Ge$_{2}$STe [Cm] (+1.5% equibiaxial strain in (100)) was studied in B3PW91, where its calculated E$_{g}$ (direct) equals 1.282 eV.

Within SevenNet-0+D3(BJ) (machine-learned potential), AgCd$_{2}$InO$_{4}$ [I$\bar{4}$2m] (constrained to the AgZn$_{2}$InO$_{4}$ lattice) (remark: without LO-TO splitting) is found to have a maximum zone-center phonon frequency (no LO-TO splitting) of 630 cm^-1.

Within rVV10, BrHLu [R$\bar{3}$m] (constrained to the LuHCl lattice) (remark: without LO-TO splitting) is found to have a maximum zone-center phonon frequency (no LO-TO splitting) of 1174 cm^-1.

Within r²SCAN+D3(BJ), BeZnI3Br [P1] (remark: doubtful) is found to have a hole conductivity effective mass (directional harmonic mean) of 1.296 m_e.

CaO$_{8}$Sn$_{3}$Sr [Cm] was studied in r²SCAN+D3(BJ)-ATM, where its mean atomic volume equals 14.3 Å3/atom.

Ba$_{2}$Mn$_{2}$O$_{8}$Sr [R$\bar{3}$m] was studied in HISS, where its net magnetic moment μ equals 0.31 μB per atom.

Within AM05, InN$_{2}$Ti$_{4}$Zn [P$\bar{6}$m2] (under uniaxial strain of -3% in the [1$\bar{1}$00] direction, other dimensions fixed) is found to have a N(E) within ~0.2 eV of E$_{F}$ of 0.469 states/eV per atom.

AlInZr$_{8}$ [P4/m] was studied in DFT (LDA) (remark: doubtful: it includes the strain energy of another functional's geometry), where its enthalpy of mixing ΔH$_{mix}$ from the I4/m end members Zr$_{4}$Al and Zr$_{4}$In equals -7.100 meV per atom.

Within DFT-PBEsol, YSc3Al2N6 [P2/m] is found to have a lowest zone-centre optic mode frequency (negative when imaginary) of 77.29 cm^-1.

Within DFT (r2SCAN), TaRh2Zn [I4/mmm] is found to have a mean atomic volume of 14.5 Å3/atom.

AgRbTe [P4/nmm] was studied in hybrid DFT (HSE06), where its lowest zone-centre optic mode frequency (negative when imaginary) equals 30.36 cm^-1.

Within CAM-B3LYP, Cd3Hg2S5 [R3m] is found to have a calculated energy band gap of 3.59 eV.

Within rVV10, Se$_{2}$Ti [P6$_{3}$mc] (+0.8% equibiaxial strain in (0001)) (remark: without LO-TO splitting) is found to have a maximum zone-center phonon frequency (no LO-TO splitting) of 286 cm^-1.

Ag$_{2}$CsKO$_{4}$ [C2] (-3% equibiaxial strain in (001)) was studied in DFT (r2SCAN), where its lattice parameter along the a axis equals 6.763 Å, its unit cell dimension b equals 9.204 Å, its unit-cell edge length c equals 5.819 Å, its mass density equals 4.325 g cm⁻³, its nearest-neighbor distance averaged over all atoms equals 2.195 Å and its shortest Ag–neighbor distance in the first coordination shell equals 1.990 Å.

Cd$_{2}$Rb$_{2}$S$_{4}$Sr [C2/m] (+2% equibiaxial strain in (001)) was studied in DFT (r2SCAN), where its lowest zone-centre optic mode frequency (negative when imaginary) equals 42.66 cm^-1, its direction-averaged optical dielectric constant equals 4.022 and its isotropically averaged refractive index n(λ → ∞) equals 2.006.

Within hybrid DFT (HSE06), CSi$_{6}$Sn [P3m1] (remark: without LO-TO splitting) is found to have a maximum zone-center phonon frequency (no LO-TO splitting) of 624 cm^-1.

Within DFT (r2SCAN), Ag3VTe4 [P-43m] (+2% biaxial strain in the (110) plane, other dimensions held) is found to have a strain energy per atom of 3.521 meV per atom and an average in-plane stress (tensile positive) of 0.825 GPa.

Within HSE06+D3(BJ), CaOCl [C2/m] is found to have a mean atomic volume of 18.8 Å3/atom.

Within hybrid DFT (HSE06), RbGeH2 [C2] is found to have a calculated E$_{g}$ (direct) of 2.728 eV, a hole conductivity effective mass (directional harmonic mean) of 1.811 m_e, a Hill shear modulus of 2.87 GPa, a Hill-averaged Young's modulus of 7.77 GPa, a polycrystalline Poisson's ratio ν (Hill average) of 0.356 and a longitudinal sound speed in the polycrystalline material of 2.215 km/s.

AlO$_{6}$Sr$_{2}$Zr [Fm$\bar{3}$m] was studied in hybrid DFT (HSE06), where its enthalpy of formation equals -2.95 eV per atom.

Within DFT-PBEsol, K$_{2}$SSe$_{3}$SnTh [Pm] is found to have an electron band mass of 0.86 m_e.

Within DFT-PBEsol, alpha-O$_{4}$Sr$_{2}$V [I4/mmm] (remark: without LO-TO splitting) is found to have a maximum zone-center phonon frequency (no LO-TO splitting) of 577 cm^-1. When it is measured, the highest zone-centre phonon is 612 cm⁻¹ (tetragonal K2NiF4-type, ceramic, 13 K, infrared reflectivity).

cubic CZr was studied in PET-OMAD-S (machine-learned potential) (remark: without LO-TO splitting), where its maximum zone-center phonon frequency (no LO-TO splitting) equals 399 cm^-1. In the lab, it shows a zone-centre TO phonon of 13 THz (zone-centre optical mode, TO and LO not distinguished).

PF5 [P63/mmc] (at 1.5 GPa) was studied in PET-MAD-S 1.6+D3(BJ) (machine-learned potential), where its mean atomic volume equals 11.7 Å3/atom.